DFT results

| Compound | Symmetry | System | measured | Functional | Volume per atom [Å3/atom] |
|---|---|---|---|---|---|
| C2TaZr | P4/mmm | - | - | r²SCAN | 12.0 |
| As2GaLiO7 | C2 | - | - | GGA-PBEsol | 11.4 |
| HfTiZr2O8 | C222 | - | - | MACE-MPA-0 (machine-learned potential) | 14.0 |
| CaZn3O4 | I-42m | - | - | TPSS | 13.3 |
| dialuminum trisulfide | R-3c | - | - | MACE-MPA-0 (machine-learned potential) | 17.6 |
| Zn2Sn3O8 | C2/m | - | - | PBE+D3(BJ) | 12.8 |
| rhombohedral barium metatitanate | - | - | volume 12.84 Å³/atom (diffraction) | PBEsol+U | 12.7 |
| BaAl2TiO6 | R32 | - | - | SevenNet-l3i5 (machine-learned potential) | 11.1 |
| In2GaN3 | Cmc21 | - | - | GFN1-xTB (tight binding) | 15.7 |
| BrMg2P | P3m1 | ε_biax = -2.4% in the (0001) plane | - | GGA-PBE | 22.5 |
| FeNa4O3 | Cc | - | volume 14.99 Å³/atom (diffraction) | PET-OMat-S (machine-learned potential) | 15.5 |
| CoGa8Y2 | P4/mmm | - | - | LDA | 16.8 |
| Ru7Rh3 | P3m1 | +3% biaxial strain in the (10-10) plane | - | PET-MAD-S 1.6 (machine-learned potential) | 14.1 |
| Fe2Co6NiSi3 | I4/mmm | - | - | GGA-PBEsol | 10.5 |
| CuPt-ordered AsIn2P | R3m | -1% [0001] uniaxial strain | - | LDA | 26.1 |
| Nb2Mo5 | Fmmm | -2% uniaxial strain along [100] | - | CHGNet 0.3.0 (machine-learned potential) | 16.5 |
| HfLi8O6 | R-3 | ε_biax = +3.6% in the (0001) plane | - | GGA-PBEsol | 9.2 |
| Al2As3In5P4 | R3m | - | - | PET-OMat-S (machine-learned potential) | 26.0 |
| trivanadium tetrasulfide | C2/m | - | volume 15.62 Å³/atom (diffraction) | LDA | 14.4 |
| tantalum monophosphide | P-6m2 | - | - | GGA-PBE | 16.0 |
| rock-salt hafnium(III) nitride | - | - | volume 11.53 Å³/atom (diffraction) | PW91 | 11.7 |
| TaAlN2 | P-6 | - | - | GGA-PBE | 10.7 |
| cobalt monophosphide | P-6m2 | - | CoP (Pnma): volume 11.66 Å³/atom (diffraction) | LDA | 11.4 |
| NbTi3O8 | C2/m | -2.4% biaxial strain in the (001) plane | - | GGA-PBEsol | 10.5 |